DFT results

CuNb3 (Pm-3m) by PET-OMat-S (machine-learned potential) -> volume 16.9 Å³/atom
Cs2ScInBr6 (Fm-3m) by DFT-PBE -> volume 39.9 Å³/atom
Li2NbO6Ta (R3), -1.2% biaxial strain in the (0001) plane by DFT-PBE -> volume 11.3 Å³/atom
Te2MoO9 (Cmmm) by PET-OMAD-S (machine-learned potential) -> volume 15.4 Å³/atom
Co4GeSi3 (P21), +0.5% uniaxial strain along [001] by GFN1-xTB (tight binding) -> volume 11.6 Å³/atom
Ba2O6SnTi (Pmm2), -1.6% uniaxial strain along [001] by DFT-PBE -> volume 13.9 Å³/atom
BaNiSTe (Pmm2) by PET-OMat-S (machine-learned potential) -> volume 26.3 Å³/atom
Cd3HgS3Se (P3m1) by Stillinger-Weber (force field) -> volume 25.6 Å³/atom
WPt3 (I4/mmm) by DFT-PBE -> volume 15.5 Å³/atom
wurtzite InAs (P63mc) by DFT-r2SCAN -> volume 28.5 Å³/atom [experiment: InAs (F-43m): volume 27.79 Å³/atom (diffraction)]
Ge2MoNbSi6W2 (Pm), -1% biaxial strain in the (001) plane by PET-MAD-S 1.6 (machine-learned potential) -> volume 13.8 Å³/atom
LuBiAl2O6 (R3) by MACE-MPA-0 (machine-learned potential) -> volume 11.0 Å³/atom
Hf2ZrMoN4 (P3m1), +1% biaxial strain in the (0001) plane by PET-OMat-S (machine-learned potential) -> volume 11.9 Å³/atom
alpha-platinum(IV) oxide (P-3m1), +3.6% biaxial strain in the (0001) plane by DFT (LDA) -> volume 11.0 Å³/atom
B4Fe3Ni (Imm2), +1.2% biaxial strain in the (010) plane by SevenNet-l3i5 (machine-learned potential) -> volume 8.1 Å³/atom
8H-zinc(II) sulfide, -0.8% biaxial strain in the (0001) plane by Stillinger-Weber (force field) -> volume 19.6 Å³/atom [experiment: unstrained ZnS (8-layer polytype, P63mc): volume 19.71 Å³/atom (diffraction)]
Na6OS5 (P3), -1% uniaxial strain along [1-100] by DFT-PBEsol -> volume 21.4 Å³/atom
HgZnTe2 (P3m1), +0.75% biaxial strain in the (0001) plane by PET-OMAD-S (machine-learned potential) -> volume 31.5 Å³/atom
NbSb2 (C2/m), -1.2% biaxial strain in the (010) plane by DFT-PBE -> volume 22.7 Å³/atom [experiment: unstrained NbSb2 (C2/m): volume 22.25 Å³/atom (130 K, diffraction)]
VZn3 (Pm-3m) by PET-OMat-S (machine-learned potential) -> volume 14.0 Å³/atom [experiment: volume 14.24 Å³/atom (diffraction)]
Ge2HfMo (Immm) by WC -> volume 16.9 Å³/atom
InGaPSb (Pm) by PET-OMAD-S (machine-learned potential) -> volume 26.9 Å³/atom
MnBi2Se4 (C2/m), -1.5% biaxial strain in the (001) plane by DFT-PBEsol -> volume 25.1 Å³/atom
WMoS2Se2 (Cm), +1.6% uniaxial strain along [010] by PET-MAD-S 1.6+D3(BJ) (machine-learned potential) -> volume 19.5 Å³/atom